Compound; Space group; Case; Theory; Result; measured
TlFePO4; C2/c; -; PBE+U; theoretical gap between occupied and unoccupied bands at the sampled k-points (may overestimate the band gap, reported as 0 below 0.1 eV) 3.59 eV; -
SnRbCsBrI5; Imm2; -; PET-MAD-S 1.6 (machine-learned potential); wavenumber of the lowest-lying optical phonon at the Brillouin zone centre (negative if imaginary) -28.41 cm-1; -
SnZrGeSi3N8; R3m; +1.2% axial strain in the [0001] direction; PBEsol; cell volume per atom 10.3 Å³ per atom; -
CsCl-type RuSi; Pm-3m; +1% biaxial strain in the (001) plane; PBE; "E(ε) − E(0) 4.100 meV/atom; average in-plane stress (tensile positive) 5.207 GPa"; -
Ag3CuSn2; Immm; -; PBEsol; DOS near E_F (about ±0.2 eV) 0.339 states/eV per atom; -
1T-HfSe2; P-3m1; -1.5% (0001) biaxial strain; PBE+D3(BJ); wavenumber of the lowest-lying optical phonon at the Brillouin zone centre (negative if imaginary) 95.61 cm-1; -
HgSbO2; R-3m; -; PBE; "DOS near E_F (about ±0.2 eV) 0.555 states/eV per atom; Fermi velocity averaged over the Fermi surface 2.495 10⁵ m/s"; -
ZrSiO4; F-43m; -; GW (G₀W₀@PBEsol); theoretical smallest valence-to-conduction band gap at the same k-point 7.174 eV; -
Mg2SrAs2; P-3m1; -; SCAN; enthalpy of formation -1.12 eV/atom; -
Zn2NBr; P3m1; -; PBE; "crystal density 4.764 g cm⁻³; average nearest-neighbor distance ⟨d_NN⟩ 2.107 Å; lattice parameter a 3.537 Å; unit cell dimension c 7.229 Å; Zn-site bond distance averaged over the first neighbor shell 2.016 Å"; -
NiCu2Ir; P3m1; -; MACE-MPA-0 (machine-learned potential); "c44 57.84 GPa; Poisson's ratio (Hill) 0.335; aggregate compressional wave velocity V_P 4.826 km s⁻¹; polycrystalline transverse sound velocity 2.407 km s⁻¹; elastic Debye temperature θ_D 345.8 K"; -
Ga5N2As3; C2; -3% biaxial strain in the (100) plane; PBEsol; "E(ε) − E(0) 17.69 meV/atom; average in-plane stress (tensile positive) -5.615 GPa"; -
SnAuPtGe7; P1; -; PBEsol; cell volume per atom 18.8 Å³ per atom; -
TiV2; Fd-3m; +1.5% uniaxial strain along [111], other dimensions held; r2SCAN; "average nearest-neighbor distance ⟨d_NN⟩ 2.656 Å; minimum distance from Ti to its nearest neighbors 2.941 Å; distance from titanium to the furthest atom in its first coordination sphere 3.130 Å"; -
MnS2; Pa-3; -0.75% axial strain in the [111] direction; HSE06; maximum site-projected spin moment 1.125 Bohr magnetons; unstrained MnS2 (pyrite, Pa-3): ordered moment = 5 μB (for Mn)
cubic Ag2O; Pn-3m; applied [001]–[110] shear of +1.2%; PBE; wavenumber of the lowest-lying optical phonon at the Brillouin zone centre (negative if imaginary) 42.60 cm-1; -
BAs; -; two-dimensional structure; PBE; conduction band minimum below the vacuum level 4.16 eV; -
ordered Hf0.5Zr0.5TeSe; -; two-dimensional structure, in-plane strain: +0.8%, biaxial; r2SCAN; ionisation energy 4.92 eV; -
ordered AlSb0.5P0.5; P-4m2; -; PET-MAD-S 1.6 (machine-learned potential); enthalpy of formation -0.42 eV/atom; -
CoNiSi2; P4/mmm; -; GFN1-xTB (tight binding); wavenumber of the lowest-lying optical phonon at the Brillouin zone centre (negative if imaginary) 74.14 cm-1; -
Ag; R-3m; -; PBEsol; cell volume per atom 16.6 Å³ per atom; Ag (Fm-3m): volume = 17.06 Å³/atom (diffraction)
ordered Hf0.75Zr0.25O2; P-43m; -; HSE06; theoretical bandgap 5.94 eV; -
W2CsN6; Fd-3m; -; PET-MAD-S 1.6 (machine-learned potential); cell volume per atom 17.7 Å³ per atom; -
Si5GeN8; Pm; +2.4% uniaxial strain along [010]; LDA; electron effective mass 0.50 m_e; -